Simulation summary

formula & space group & system & method & remark & result & measured \\
\hline
Zr$_{4}$Au$_{4}$AlGa$_{3}$ & #215 & +3% [001] uniaxial strain & r2SCANh & - & calculated smallest direct gap 1.064 eV; median energy of the optical transitions 3.115 eV & - \\
TaCo2 & Fd-3m & no spin & LDA & - & density of states within about 0.2 eV of the Fermi level 1.537 states/eV per atom & - \\
Ag$_{5}$Al$_{2}$ & #2 & - & PET-OMat-S (machine-learned potential) & - & volume 17 Å³ per atom & - \\
MnFe$_{2}$PdPt$_{2}$ & #99 & - & PBEsol & not the ground state & density of states within about 0.2 eV of the Fermi level 0.680 states/eV per atom; spin polarisation near the Fermi level -39.91 %; shear modulus (Hill average) 92.17 GPa; Young's modulus (Hill average) 240.3 GPa; elastic constant C11 361.2 GPa; elastic constant C12 77.35 GPa & - \\
Cd3Zn5S6Te2 & P3m1 & - & PBEsol & - & bulk modulus 62 GPa & - \\
ScSb$_{3}$Se$_{4}$Te$_{2}$ & #8 & - & rev-vdW-DF2 & - & mean electron mass 0.27 electron masses & - \\
Al$_{2}$SeS & - & atomically thin sheet, using the Ga$_{2}$SeS cell parameters & PBEsol & - & mean electron mass 0.52 electron masses & - \\
CrPd$_{2}$Ni & #119 & - & r2SCAN & - & net moment 0.2 μB per atom & - \\
InBi (indium bismuthide) & #129 & - & PBEsol & doubtful: it relaxed to a cell whose proportions differ from the given one's by over 8% & volume 29 Å³ per atom & volume = 29.88 Å³/atom (diffraction) \\
Al$_{6}$NP$_{4}$As & #156 & - & GFN1-xTB (tight binding) & without LO-TO splitting & top optical phonon 498 cm⁻¹ & - \\
Os$_{2}$PO$_{5}$ & #141 & - & optB88-vdW & - & density of states within about 0.4 eV of the Fermi level 0.117 states/eV per atom & - \\
ZrPdSi & #189 & - & HSE06 & doubtful: it includes the strain energy of another functional's geometry & energy of formation -1.1 eV per atom & - \\